First-principles data

- MgO₂ [#205], Be replacing O, with 3.12% beryllium: r2SCAN0 calculated widest DOS gap near the Fermi level EF 5.106 eV, calculated occupied-unoccupied gap 5.106 eV; vs experiment: MgO2 (Pa-3): optical gap = 4.41 eV (nanostructure, UV-Vis absorption)